Simulation summary

Task: estimate the PET-MAD-S 1.6 (machine-learned potential) result for AgI [Fm-3m].
Answer: volume 29 Å³ per atom
In the lab, AgI (P6mm) shows a volume of 34.45 Å³/atom (diffraction).

Q: What does optB88-vdW give for Cd2Ru2LaB [P4/mmm, No. 123]?
A: The volume is 19 Å³ per atom.

Task: estimate the PET-MAD-S 1.6 (machine-learned potential) result for Al2GaN3 [Pm, No. 6].
Answer: volume 11 Å³ per atom

Task: estimate the PBEsol result for WTiNb2O8 [Pm] (-1% uniaxial strain along [001]).
Answer: volume 11 Å³ per atom